Computed values

Calculations on CdHg2ZnS4 in #121 with r2SCAN meta-GGA yield a volume of 24.1 Å³ per atom.

Calculations on Fe2Ni10AsP in I4/mmm with r2SCAN meta-GGA yield a volume of 11.5 Å³ per atom.

With r2SCAN meta-GGA, we obtain for Nb6Mo5Cu in #71 a volume of 16.5 Å³ per atom.

Calculations on Al2B3P4As in #8 with r2SCAN meta-GGA yield a volume of 15.4 Å³ per atom.

With r2SCAN meta-GGA, we obtain for Hf2Ge in #140 a volume of 19.1 Å³ per atom.

With PET-OMAD-S (machine-learned potential), we obtain for Zn2NBr in #33 a volume of 17.5 Å³ per atom.

With r2SCAN meta-GGA, we obtain for WC-type hafnium monosulfide a volume of 17.1 Å³ per atom.

Calculations on Cs2YbBr3Cl in #71 with r2SCAN meta-GGA yield a volume of 38.8 Å³ per atom.

With DFT-LDA, we obtain for Ag4Au4Ga2Sb in #12 a volume of 16.9 Å³ per atom.

With MACE-MPA-0 (machine-learned potential), we obtain for HCoO2 in R-3m a volume of 8.0 Å³ per atom. Experimentally, HCoO2 (P63/mmc) has a volume of 7.77 Å³/atom (diffraction).

Calculations on HfPtSi in Pnma with DFT-LDA yield a volume of 15.5 Å³ per atom. Experimentally, it has a volume of 15.91 Å³/atom (diffraction).

Calculations on Pd3NiSi4 in #6 with PET-OMat-S (machine-learned potential) yield a volume of 14.3 Å³ per atom.

Calculations on W2SiN in #3 with HSE06 hybrid DFT yield a volume of 12.7 Å³ per atom.

With MACE-MPA-0 (machine-learned potential), we obtain for SrAs2Se2S2 in P1 a volume of 29.2 Å³ per atom.

Calculations on Be3HgMg2Te6 in #8 with DFT (PBEsol) yield a volume of 27.5 Å³ per atom.

With r2SCAN meta-GGA, we obtain for Sr3Au2Ga4 in #12 a volume of 25.1 Å³ per atom.

Calculations on Heusler ScPd2Sn with PET-OMat-S (machine-learned potential) yield a volume of 17.9 Å³ per atom. In experiments on it, the volume is 17.19 Å³/atom (diffraction).

Calculations on CaPbSn2TeS3 in #12 with DFT (PBEsol) yield a volume of 26.4 Å³ per atom.

Calculations on Sc3Mn2IrSnGe2 in #38 with N12 yield a volume of 16.6 Å³ per atom.

Calculations on Nb4V2Mo3 in P-3m1 with r2SCAN+SOC yield a volume of 16.1 Å³ per atom.

Calculations on Hf2MoWS4Te4 in #8 with rev-vdW-DF2 yield a volume of 23.3 Å³ per atom.

Calculations on La6SbBi2As3 in #5 with DFT (PBEsol) yield a volume of 31.5 Å³ per atom.

With rev-vdW-DF2, we obtain for Bi3GaS3Se3 in #6 a volume of 26.8 Å³ per atom.

Calculations on Zr2ZnN in #63 with r2SCAN meta-GGA yield a volume of 15.6 Å³ per atom.